compound; symmetry; system; theory; remark; result; experimental value
O9PbTi4; C2, monoclinic; -; PBEsol; -; "lowest optical-branch frequency at the BZ center (negative for an imaginary mode) 52.33 1/cm; mean high-frequency relative permittivity 5.451; long-wavelength refractive index n∞ averaged over polarisation directions 2.335"; -
AlNb2O8Sc; P2, monoclinic; -; r2SCAN; -; enthalpy of formation -3.25 eV per atom; -
CoIrMoW; Pmmm, orthorhombic; -; PBEsol; without LO-TO splitting; top zone-centre optical mode 231 1/cm; -
B3InN4; Cm, monoclinic; (001)-plane biaxial strain: -0.5%; evGW@r2SCAN; -; calculated VBM–CBM gap 1.81 eV; -
Cd6S5Se; C2/m; -; HSE06; -; calculated VBM–CBM gap 0.94 eV; -
CuBC4N4 (copper(I) tetracyanoborate); P-43m, cubic; (111)-plane biaxial strain: -1.2%; r2SCAN+D3(BJ); -; mean atomic volume 15.4 Å³ per atom; -
ordered AuIn0.5Al0.5Se2; I-4, tetragonal; -; HSE06; -; "calculated lowest direct band-gap energy E_dir 0.492 eV; orientationally averaged effective hole mass (harmonic average) 0.181 m0"; -
Mg3RuSc4; P4/mmm, tetragonal; -; PBEsol; -; resistivity ρ at 300 K 33.1 micro-ohm cm; -
BaGaLiNi; R3m, rhombohedral; -; r2SCAN; -; enthalpy of formation -0.23 eV per atom; -
In2ZrF6; C2/m; +1% uniaxial strain along [100]; SCAN+rVV10; -; calculated lowest direct band-gap energy E_dir 3.388 eV; -
Al3As5In3Sb; Cm, monoclinic; -; PBEsol; -; orientationally averaged effective hole mass (harmonic average) 0.096 m0; -
Bi2FO4Sc; C2/m, monoclinic; -; SevenNet-l3i5 (machine-learned potential); -; mean atomic volume 14.0 Å³ per atom; -
Al5Cu; Pmmm, orthorhombic; lattice parameters set to AgAl5 values; HSE06; -; density of states within about 0.2 eV of the Fermi energy 0.294 states/eV per atom; -
Se5Sn7Te2; R-3m, rhombohedral; -; HISS; -; calculated VBM–CBM gap 0.00 eV; -
ordered PbS0.75Se0.25; C2/m, monoclinic; -; PET-OMat-S (machine-learned potential); -; mean atomic volume 27.8 Å³ per atom; -
Ge6PdPtSr2; Amm2, orthorhombic; -; optB86b-vdW+U+SOC; -; density of states within about 0.2 eV of the Fermi energy 0.329 states/eV per atom; -
half-Heusler PdSnTi; -; -; r2SCAN; -; lowest optical-branch frequency at the BZ center (negative for an imaginary mode) 191.1 1/cm; -
O6PtSeSr; P312, trigonal; -; BEEF-vdW; doubtful; effective mass of electrons 1.01 m0; -
Br3CsCuFr3; Amm2, orthorhombic; -; HSE06; doubtful: it includes the strain energy of another functional's geometry; ΔH_mix relative to Fr4CuBr3 (Cmmm) and Cs4CuBr3 (Cmmm) 0.682 meV per atom; -
Ag2CaCl6Sn; R3, rhombohedral; lattice parameters set to Ag2PbSnCl6 values; PBEsol; -; calculated VBM–CBM gap 2.90 eV; -
AgBaBiSr; F-43m, cubic; at 4 GPa; PBEsol+D3; without LO-TO splitting; top zone-centre optical mode 118 1/cm; -
Al3BP3Sb; P3m1, trigonal; -; MACE-MPA-0 (machine-learned potential); -; enthalpy of formation -0.17 eV per atom; -
rock-salt PbTe; Fm-3m; +3.6% uniaxial strain along [111]; PBEsol; -; mean atomic volume 33.8 Å³ per atom; unstrained PbTe (Fm-3m): volume 33.61 Å³/atom (298 K, diffraction)
CdZn3Se3Te; Cm; -; HSE06; -; enthalpy of formation -0.74 eV per atom; -
MgY4Se7; Cm; +3% uniaxial strain along [010], other dimensions held; r2SCAN; doubtful: this method may have relaxed the cell to another structure than the given one; static relative permittivity 23.7; -
Se6SnTaZr; P3m1, trigonal; -; HSE06+D3(BJ); -; "c33 61.08 GPa; c44 19.05 GPa; polycrystalline Poisson's ratio ν (Hill average) 0.223"; -
BiC2O3; C2/m, monoclinic; (100)-plane biaxial strain: -1.6%; G0W0+BSE; -; "EB of the lowest-lying direct exciton 1.538 eV; refractive index n at 589 nm with electron-hole interaction 2.179"; -
cubic perovskite BaNbO3; Pm-3m; -; PBEsol; -; density of states within about 0.2 eV of the Fermi energy 0.241 states/eV per atom; -
Ag2LaInSi; I4mm; -; r2SCAN; -; mean atomic volume 22.1 Å³ per atom; -
Cu2GaZr; Fm-3m, cubic; -; LDA; without LO-TO splitting; top zone-centre optical mode 218 1/cm; -
AgRbTe; P-6m2, hexagonal; -; PBEsol; -; "c13 8.70 GPa; c33 29.43 GPa; c44 9.88 GPa; polycrystalline Poisson's ratio ν (Hill average) 0.270; longitudinal sound velocity vl (polycrystalline) 2.979 km/s; polycrystalline transverse sound velocity 1.673 km/s"; -
KLaF4 (potassium lanthanum tetrafluoride); P4/mmm, tetragonal; lattice parameters set to RbLaF4 values; r2SCAN; -; calculated lowest direct band-gap energy E_dir 7.058 eV; -